tetragonal Ca5Se4Te (I4/m, no. 87), under biaxial strain of -2% in the (001) plane by r2SCAN -> length of lattice vector a 9.334 angstrom, c lattice constant 6.085 angstrom, density ρ 4.033 g/cm^3, average nearest-neighbour interatomic distance 2.897 angstrom, d_min(Te–first shell) 3.043 angstrom, maximum distance from Te to its first-shell neighbors 3.057 angstrom
orthorhombic LaCo3Pd2 (Cmmm, no. 65), -1% strain applied along the [010] axis by r2SCAN -> length of lattice vector a 5.538 angstrom, unit-cell edge length b 8.664 angstrom, c lattice constant 4.071 angstrom, density ρ 8.985 g/cm^3, average nearest-neighbour interatomic distance 2.534 angstrom, d_min(Co–first shell) 2.351 angstrom
rhombohedral Al2NP (R3m, no. 160) by r²SCAN+D3(BJ) -> length of lattice vector a 3.445 angstrom, c lattice constant 17.32 angstrom, density ρ 2.768 g/cm^3, average nearest-neighbour interatomic distance 2.020 angstrom, mean shortest distance from Al to any other atom 1.974 angstrom
monoclinic Zn2HfO4 (C2/m, no. 12), under biaxial strain of +1% in the (010) plane by HSE06 -> length of lattice vector a 11.29 angstrom, unit-cell edge length b 3.236 angstrom, c lattice constant 5.236 angstrom, density ρ 6.769 g/cm^3, average nearest-neighbour interatomic distance 1.961 angstrom, d_min(Zn–first shell) 1.912 angstrom
rhombohedral aluminum monotelluride (AlTe) (R3m, no. 160), at a pressure of 3 GPa by r²SCAN+D3(BJ) -> length of lattice vector a 3.998 angstrom, c lattice constant 24.71 angstrom, density ρ 4.503 g/cm^3, average nearest-neighbour interatomic distance 2.577 angstrom, d_min(Al–first shell) 2.518 angstrom, maximum distance from Al to its first-shell neighbors 2.637 angstrom
trigonal Hf2TiS6 (P-3m1, no. 164), under biaxial strain of -1% in the (0001) plane by HSE06+D3 -> length of lattice vector a 3.513 angstrom, c lattice constant 17.93 angstrom, density ρ 5.175 g/cm^3, average nearest-neighbour interatomic distance 2.485 angstrom, d_min(Ti–first shell) 2.437 angstrom, maximum distance from Ti to its first-shell neighbors 2.437 angstrom
monoclinic MgVO2 (C2/m, no. 12), +1% strain applied along the [100] axis by HSE06 -> length of lattice vector a 5.150 angstrom, unit-cell edge length b 3.019 angstrom, c lattice constant 5.261 angstrom, density ρ 4.614 g/cm^3, average nearest-neighbour interatomic distance 2.102 angstrom, d_min(Mg–first shell) 2.082 angstrom
tetragonal TiNiPd2 (P4/mmm, no. 123), at a pressure of 6 GPa by r2SCAN -> length of lattice vector a 3.787 angstrom, c lattice constant 3.711 angstrom, density ρ 9.965 g/cm^3, average nearest-neighbour interatomic distance 2.651 angstrom, d_min(Ni–first shell) 2.651 angstrom, maximum distance from Ni to its first-shell neighbors 2.678 angstrom
RbK3O2 (P-4m2) by r2SCAN -> length of lattice vector a 4.579 angstrom, c lattice constant 6.474 angstrom, density ρ 2.871 g/cm^3, average nearest-neighbour interatomic distance 2.795 angstrom
orthorhombic molybdenum mononitride (MoN) (Pnma, no. 62) by r2SCAN -> length of lattice vector a 5.616 angstrom, unit-cell edge length b 2.854 angstrom, c lattice constant 5.020 angstrom, density ρ 9.078 g/cm^3, average nearest-neighbour interatomic distance 2.145 angstrom; vs expt.: MoN (hexagonal): density 9.18 g/cm³ (theoretical density)
Gd2MnFe2 (Immm), at 2.5 GPa by PBEsol -> length of lattice vector a 3.709 angstrom, unit-cell edge length b 5.054 angstrom, c lattice constant 8.862 angstrom, density ρ 9.619 g/cm^3, average nearest-neighbour interatomic distance 2.488 angstrom, d_min(Gd–first shell) 2.840 angstrom
ScHf4Ti (Amm2), +1.2% biaxial strain in the (100) plane by r2SCAN -> length of lattice vector a 4.929 angstrom, unit-cell edge length b 9.638 angstrom, c lattice constant 5.567 angstrom, density ρ 10.13 g/cm^3, average nearest-neighbour interatomic distance 3.064 angstrom, d_min(Hf–first shell) 3.041 angstrom
monoclinic BeCd4Se2Te3 (Cm, no. 8) by HSE06 -> length of lattice vector a 22.73 angstrom, unit-cell edge length b 4.365 angstrom, c lattice constant 6.238 angstrom, density ρ 5.573 g/cm^3, average nearest-neighbour interatomic distance 2.572 angstrom, angle between the a and c axes of the conventional cell 105.8 deg
tetragonal Hf3ZrGe4Sb4 (I4mm, no. 107), at a pressure of 3 GPa by r2SCAN -> length of lattice vector a 5.334 angstrom, c lattice constant 17.11 angstrom, density ρ 9.580 g/cm^3, average nearest-neighbour interatomic distance 2.808 angstrom, d_min(Hf–first shell) 2.841 angstrom, maximum distance from Hf to its first-shell neighbors 3.110 angstrom
CdZn4Te5 (P3m1), +1% biaxial strain in the (0001) plane by r2SCAN -> length of lattice vector a 4.412 angstrom, c lattice constant 35.95 angstrom, density ρ 5.545 g/cm^3, average nearest-neighbour interatomic distance 2.671 angstrom, d_min(Cd–first shell) 2.787 angstrom, maximum distance from Cd to its first-shell neighbors 2.823 angstrom
r-BN (R3m), at 1.5 GPa by r²SCAN+rVV10 -> length of lattice vector a 2.499 angstrom, c lattice constant 9.387 angstrom, density ρ 2.435 g/cm^3, average nearest-neighbour interatomic distance 1.443 angstrom, d_min(N–first shell) 1.443 angstrom, maximum distance from N to its first-shell neighbors 1.443 angstrom; vs expt.: BN (r-BN, R3m) at ambient pressure: a = 2.504, c = 10 Å (298 K, X-ray structural analysis); BN (rhombohedral, R3m) at ambient pressure: density 2.25 g/cm³
rhombohedral Al4TeSeS2 (R3m, no. 160), at a pressure of 4 GPa by r²SCAN+D3(BJ) -> length of lattice vector a 3.665 angstrom, c lattice constant 46.40 angstrom, density ρ 3.494 g/cm^3, average nearest-neighbour interatomic distance 2.400 angstrom, d_min(Se–first shell) 2.408 angstrom, maximum distance from Se to its first-shell neighbors 2.408 angstrom
LaAl3 (Pmmn) by r2SCAN -> length of lattice vector a 4.557 angstrom, unit-cell edge length b 6.267 angstrom, c lattice constant 6.219 angstrom, density ρ 4.111 g/cm^3, average nearest-neighbour interatomic distance 2.870 angstrom; vs expt.: LaAl3 (P63/mmc): density 4.12 g/cm³ (X-ray density)
rhombohedral LiAgPb2I6 (R3, no. 146) by r2SCAN -> length of lattice vector a 7.867 angstrom, c lattice constant 21.40 angstrom, density ρ 5.606 g/cm^3, average nearest-neighbour interatomic distance 3.048 angstrom, d_min(I–first shell) 2.979 angstrom, maximum distance from I to its first-shell neighbors 3.267 angstrom
orthorhombic Fr2Tl3InCl6 (Amm2, no. 38) by r2SCAN -> length of lattice vector a 6.569 angstrom, unit-cell edge length b 6.706 angstrom, c lattice constant 20.61 angstrom, density ρ 5.072 g/cm^3, average nearest-neighbour interatomic distance 3.061 angstrom
hexagonal La2Ni2GeSi (P-6m2, no. 187) by PBEsol -> length of lattice vector a 4.053 angstrom, c lattice constant 8.524 angstrom, density ρ 6.792 g/cm^3, average nearest-neighbour interatomic distance 2.610 angstrom
tetragonal zinc titanium nitride (ZnTiN2) (I-42d, no. 122) by r2SCAN -> length of lattice vector a 4.576 angstrom, c lattice constant 9.132 angstrom, density ρ 4.906 g/cm^3, average nearest-neighbour interatomic distance 1.952 angstrom, d_min(Zn–first shell) 2.042 angstrom, maximum distance from Zn to its first-shell neighbors 2.042 angstrom
monoclinic Sr5MgO6 (C2/m, no. 12) by r2SCAN -> length of lattice vector a 6.165 angstrom, unit-cell edge length b 10.70 angstrom, c lattice constant 6.138 angstrom, density ρ 4.860 g/cm^3, average nearest-neighbour interatomic distance 2.420 angstrom, angle between the a and c axes of the conventional cell 109.5 deg
monoclinic MgPd2Au (C2/m, no. 12) by r2SCAN -> length of lattice vector a 5.778 angstrom, unit-cell edge length b 5.773 angstrom, c lattice constant 3.797 angstrom, density ρ 11.38 g/cm^3, average nearest-neighbour interatomic distance 2.787 angstrom, average distance from Au to its 12 nearest neighbors 2.821 angstrom
rhombohedral Mg3AlGaSe6 (R3m, no. 160), +1.5% strain applied along the [1-100] axis by r²SCAN+D3(BJ) -> length of lattice vector a 4.015 angstrom, c lattice constant 57.79 angstrom, density ρ 4.016 g/cm^3, average nearest-neighbour interatomic distance 2.507 angstrom, d_min(Al–first shell) 2.608 angstrom, maximum distance from Al to its first-shell neighbors 2.715 angstrom
rhombohedral SnGe3Si2N8 (R3m, no. 160) by r2SCAN -> length of lattice vector a 5.817 angstrom, c lattice constant 14.20 angstrom, density ρ 6.045 g/cm^3, average nearest-neighbour interatomic distance 1.885 angstrom
BiSbIn2O6 (Pmn21), +2% uniaxial strain along [001] by r2SCAN -> length of lattice vector a 7.996 angstrom, unit-cell edge length b 6.092 angstrom, c lattice constant 5.629 angstrom, density ρ 7.949 g/cm^3, average nearest-neighbour interatomic distance 2.111 angstrom, d_min(Bi–first shell) 2.154 angstrom
face-centered cubic platinum by r2SCAN -> length of lattice vector a 3.940 angstrom, density ρ 21.18 g/cm^3, average nearest-neighbour interatomic distance 2.786 angstrom, d_min(Pt–first shell) 2.786 angstrom, maximum distance from Pt to its first-shell neighbors 2.786 angstrom; vs expt.: a = 3.924 Å (cubic), density 21.45 g/cm³ (pure)
trigonal Mg2H2O3 (P-3m1, no. 164), -1% strain applied along the [11-20] axis by HSE06+D3 -> length of lattice vector a 3.037 angstrom, c lattice constant 7.302 angstrom, density ρ 2.827 g/cm^3, average nearest-neighbour interatomic distance 1.432 angstrom, d_min(O–first shell) 0.957 angstrom, maximum distance from O to its first-shell neighbors 2.139 angstrom
tetragonal Zn3S2Te (I-4m2, no. 119), -1.5% strain applied along the [001] axis by r2SCAN -> length of lattice vector a 4.021 angstrom, c lattice constant 16.50 angstrom, density ρ 4.830 g/cm^3, average nearest-neighbour interatomic distance 2.403 angstrom, d_min(Te–first shell) 2.585 angstrom, maximum distance from Te to its first-shell neighbors 2.585 angstrom
rhombohedral arsenic telluride, under biaxial strain of -1.6% in the (0001) plane by r²SCAN+D3(BJ) -> length of lattice vector a 3.980 angstrom, c lattice constant 30.24 angstrom, density ρ 6.396 g/cm^3, average nearest-neighbour interatomic distance 2.837 angstrom, d_min(Te–first shell) 2.807 angstrom, maximum distance from Te to its first-shell neighbors 2.957 angstrom; vs expt.: unstrained As2Te3 (R-3m): a = 4.047, c = 29.492 Å (300 K, powder diffraction); unstrained As2Te3 (monoclinic, C2/m): density 6 g/cm³ (single crystal, 293 K)
tetragonal SiGe7 (P-4m2, no. 115) by HSE06 -> length of lattice vector a 4.000 angstrom, c lattice constant 11.27 angstrom, density ρ 4.939 g/cm^3, average nearest-neighbour interatomic distance 2.441 angstrom, d_min(Si–first shell) 2.420 angstrom, maximum distance from Si to its first-shell neighbors 2.420 angstrom